DFT results

r2SCAN run on CdSnSSe (Pmm2) finished: calculated bandgap = 0.00 eV
MS1 run on tetragonal SnAuCu (I4/mmm), [100] axis strained uniaxially by +3.6% finished: calculated bandgap = 0.00 eV
r2SCAN run on tetragonal Fe₄PdCo₂ (I4mm), biaxial ε_∥ = +1.6%, (110) plane finished: net magnetic moment μ = 2.20 μB per atom
PBEsol run on tetragonal AgCaTeF (P4/nmm), [001] axis strained uniaxially by +0.5% finished: CBM effective mass = 0.21 m0
r2SCAN run on rhombohedral Ni₃Pt₄ (R3), nonmagnetic calculation finished: cell parameter a = 7.053 Å, unit-cell edge length c = 6.514 Å, density = 16.98 g/cc, avg. NN distance r_NN = 2.602 Å
PBEsol run on monoclinic KH₂PO₃S (Cm), biaxial ε_∥ = +2%, (001) plane finished: min. optical phonon freq. at Γ (imag. as negative) = 72.83 cm-1, mean electronic dielectric constant ε_∞ = 2.752, mean long-wavelength refractive index = 1.659
PET-OMat-S (machine-learned potential) run on tetragonal Co₈Fe (I4/mmm), [100] axis strained uniaxially by -1.6% finished: atomic volume = 10.9 Å3/atom
HSE06+D3(BJ) run on monoclinic C₄HClN₂S₂ (P2₁/c), under 0.5 GPa finished: atomic volume = 15.6 Å3/atom; vs experiment: C4HClN2S2 (P21/c) at ambient pressure: volume 16.40 Å³/atom (100 K, diffraction)
AM05 run on AlNb₂C MAX phase, [112̄0] axis strained uniaxially by +3.6% finished: D(E) averaged from about 0.2 eV below to about 0.2 eV above E_F = 0.408 states/eV per atom
PBEsol run on layered hexagonal MoMgN₂, [112̄0] axis strained uniaxially by +1% finished: orientationally averaged effective hole mass (harmonic average) = 0.406 m0, strain-induced change in total energy = 1.349 meV atom⁻¹, uniaxial tensile stress (negative in compression) = 4.909 GPa
HSE06 run on triclinic SnAg₂GeSi₂P₆ (P1), P1 ordering, 71% unlike pairs (remark: doubtful) finished: calculated bandgap = 0.34 eV
PBEsol run on half-Heusler PdTiGe finished: CBM effective mass = 1.12 m0
EAM (force field) run on tetragonal Al₅Pt₂Ta (I4/mmm) (remark: doubtful: it relaxed to a cell whose proportions differ from the given one's by over 8%) finished: elastic stiffness c44 = 40.52 GPa, polycrystalline Poisson's ratio ν (Hill average) = 0.391, polycrystalline longitudinal sound velocity = 4.080 km s⁻¹, S-wave velocity of the polycrystalline material = 1.724 km s⁻¹, Debye temperature Θ_D from the average sound velocity = 230.7 K
PBEsol run on monoclinic ordered Sr₀.₅Ca₀.₅As₂ (C2/m) finished: atomic volume = 23.8 Å3/atom
mBEEF run on trigonal ZnHgMg₂Te₄ (P3m1) finished: calculated E_g^dir = 0.834 eV
PBEsol run on trigonal PtGe₂SSe₂ (P3m1) finished: min. optical phonon freq. at Γ (imag. as negative) = -85.15 cm-1